crystal, symmetry, system, functional, remark, result, experiment
cadmium sulfide, P63/mmc, -, PET-OMAD-S (machine-learned potential), -, θD^el 201.4 K, "CdS (hexagonal, P63mc): Debye temperature 215 K"
wurtzite BeO, P63mc, -1% biaxial strain in the (0001) plane, PBEsol on HSE06 bands + SOC, -, "μn (directional avg., T = 300 K) 449.6 cm²/(V s); directionally averaged electron mobility in the plane of the applied strain at T = 300 K 442.3 cm²/(V s); out-of-plane electron mobility at 300 K under in-plane strain 464.2 cm²/(V s)", -
VTaSi2, P-6m2, -, DFT-PBEsol, without LO-TO splitting, maximum zone-center phonon frequency (no LO-TO splitting) 502 cm^-1, -
antifluorite lithium telluride, -, -, revPBE, -, volume 24.0 Å^3/atom, volume 22.93 Å³/atom (diffraction)
ordered Mg0.5Zn0.5O, R-3m, biaxially strained by +4.5% in the (0001) plane, DFT-PBEsol, -, bulk modulus B0 131 GPa, -
MoCoNiCu, I-4m2, -, DFT-PBE, doubtful: it includes the strain energy of another functional's geometry, formation energy per atom 0.12 eV per atom, -
body-centered cubic gold, -, -, DFT-PBEsol, -, theoretical density 19.20 g/cm3; average distance between Au and its 8 nearest neighbours 2.807 Å, "Au (fc cubic, Fm-3m): density 19.3 g/cm³ (293 K)"
potarite (PdHg), P4/mmm, -, DFT-PBEsol, -, density of states within about 0.2 eV of the Fermi energy 0.267 states/eV per atom; mean carrier speed at the Fermi energy 10.03 10⁵ m/s; Hill shear modulus 37.83 GPa; aggregate Young's modulus Y (VRH) 104.5 GPa; stiffness matrix element C11 187.9 GPa; stiffness matrix element C12 113.0 GPa, -
rock-salt ZrN, Fm-3m, -, DFT (LDA), -, density of states within about 0.2 eV of the Fermi energy 0.322 states/eV per atom; mean carrier speed at the Fermi energy 10.45 10⁵ m/s; Hill shear modulus 166.9 GPa; aggregate Young's modulus Y (VRH) 418.9 GPa; stiffness matrix element C11 622.4 GPa; stiffness matrix element C12 115.3 GPa, "shear modulus 153 GPa (rock salt, average shear modulus), Young's modulus 510 GPa (fcc), C11 471 GPa (295 K, neutron scattering), C12 88 GPa (295 K, neutron scattering)"
wurtzite zinc sulfide, P63mc, 2.5 GPa, mBJ, -, calculated band-gap energy 3.99 eV, "ZnS (2H, P63mc) at ambient pressure: band gap 3.91 eV (2 K, gap at Gamma)"
alpha-LiMgP, -, -, PET-OMAD-S (machine-learned potential), -, bulk modulus B0 52 GPa, -
Sr3Ga3SiGe2H3, R3, -, DFT-PBE, -, formation energy per atom -0.45 eV per atom, -
zincblende gallium arsenide, F-43m, -, DFT-PBE, -, volume 24.0 Å^3/atom, volume 22.59 Å³/atom (diffraction)
CuIr, P4/mmm, -, optB86b-vdW, -, formation energy per atom 0.27 eV per atom, -
L12 LiAl3, -, -, DFT-PBEsol, without LO-TO splitting, maximum zone-center phonon frequency (no LO-TO splitting) 369 cm^-1, -
zincblende Sn0.5Ge0.5, -, biaxially strained by -0.8% in the (001) plane, r2SCAN+D3(BJ), -, density of states within about 0.2 eV of the Fermi energy 0.010 states/eV per atom; E_strain 1.168 meV per atom; half-trace of the in-plane stress tensor (compression negative) -0.802 GPa, -
rock-salt YSb, Fm-3m, -, BLYP, -, volume 31.5 Å^3/atom, volume 29.28 Å³/atom (diffraction)
magnesium silicide, Fm-3m, +3% strain applied along the [111] axis, PBEsol on HSE06 bands + SOC, -, "μn (directional avg., T = 300 K) 402.8 cm²/(V s); μn (∥ stress, 300 K) 593.5 cm²/(V s); average μe perpendicular to the stress direction at T = 300 K 307.5 cm²/(V s); Tr(μh)/3 at T = 300 K 187.5 cm²/(V s); hole mobility parallel to the applied stress at 300 K 64.24 cm²/(V s); mean hole mobility transverse to the applied stress at 300 K 249.1 cm²/(V s)", "unstrained Mg2Si (Fm-3m): electron mobility 405 cm²/(V s) (300 K, Hall mobility); unstrained Mg2Si (antifluorite, Fm-3m): hole mobility 70 cm²/(V s) (298 K)"
RuTi2C2N, P-3m1, -, PET-OMat-S (machine-learned potential), -, bulk modulus B0 272 GPa, -
niobium carbide, P63/mmc, -, PET-OMAD-S (machine-learned potential), -, Hill shear modulus 148.1 GPa; aggregate Young's modulus Y (VRH) 378.7 GPa; stiffness matrix element C11 508.8 GPa; stiffness matrix element C12 165.8 GPa; stiffness matrix element C13 162.3 GPa; stiffness matrix element C33 567.5 GPa, "NbC (Fm-3m): shear modulus 198 GPa (room-temperature experiment of Brown et al. 1966), Young's modulus 429 GPa (polycrystal, 300 K, nanoindentation)"
Nb2TaCN2, P3m1, -, DFT (r2SCAN), -, formation energy per atom -1.01 eV per atom, -
α-boron, -, biaxially strained by -0.8% in the (10-10) plane, PBEsol+D3(BJ), -, calculated band-gap energy 1.30 eV, "unstrained B (β-B, R-3m): band gap 1.5 eV"
antifluorite magnesium stannide, Fm-3m, -, PET-OMat-S (machine-learned potential), -, minimum optical phonon frequency ω_min at the Γ point (imaginary modes negative) 174.1 cm^-1, -
Na2PtH4, I4/mmm, biaxially strained by +1% in the (001) plane, DFT-PBEsol, -, polycrystalline shear wave velocity 1.701 km s⁻¹; θD^el 239.7 K, -